Computed values

rhombohedral Ni3NbSi4 (R3)
functional: DFT (r2SCAN)
remark: without LO-TO splitting
highest zone-center phonon: 425 cm-1

PdCuGa2 (P4/mmm), on the lattice of PdCuAl2
functional: hybrid DFT (HSE06)
calculated band gap: 0.0 eV

cubic InCu4Mn (F-43m), +3% strain applied along the [110] axis
functional: DFT (r2SCAN)
density of states within about 0.2 eV of the Fermi level: 0.322 states/eV per atom
spin polarisation near the Fermi level: 22.13 %
largest spin moment on one atom: 4.302 μB
energy relative to the unstrained cell: 4.957 meV/atom
uniaxial stress, positive in tension: 3.960 GPa
measured: unstrained InCu4Mn (P63mc): ordered moment = 4.5 μB (for Mn, at 22 K, by neutron diffraction)

rhombohedral AlTi2C (R3m)
functional: DFT (r2SCAN)
formation energy: -0.8 eV/atom